First-principles data

cubic NiFe (Pm3̄m, No. 221), under 7.5 GPa by LAK => calculated band gap 0.00 eV
cubic Au₃Bi (Fm3̄m, No. 225) by HSE06 hybrid DFT => calculated band gap 0.00 eV
trigonal AlGa₃N₄ (P3m1, No. 156), -1.5% uniaxial deformation along [112̄0] by GGA-PBE => calculated band gap 2.41 eV; vs experimental value: AlGa3N4 (alloy, P63mc): band gap 3.95 eV (film, 106 nm, 300 K, spectroscopic ellipsometry)
cubic Li₈Se₃O (Pm3̄m, No. 221), using the Li₈S₃O cell parameters by HSE06@PBE => calculated band gap 3.40 eV
Hf₄ZrSe₁₀, ultrathin sheet, isotropic in-plane strain of +4.8% by HSEsol => calculated band gap 1.79 eV
GaAlN2 (Pmn21), -3% biaxial strain in the (100) plane by PBE0@PBE => calculated band gap 5.24 eV
Tl3AsS3 (R3m) by GGA-PBE => calculated band gap 0.77 eV
monoclinic SnGeSi₄N₈ (Pm, No. 6), -2.4% uniaxial deformation along [100] by HSE06@PBE => calculated band gap 4.08 eV
cubic BaPbTiSnO₆ (F4̄3m, No. 216), +2.4% uniaxial deformation along [001] by HSEsol => calculated band gap 4.12 eV
ferroelectric LiNbO3 (R3c), started as Cc by HSE06@PBE => calculated band gap 5.46 eV; vs experimental value: optical gap 3.78 eV
tetragonal Li₂TaSbO₆ (P4/m, No. 83) by HSE06@PBE => calculated band gap 3.32 eV
trigonal Sn₃Si₅C₄Ge₄ (P3m1, No. 156), under 10 GPa by r2SCAN meta-GGA => calculated band gap 0.00 eV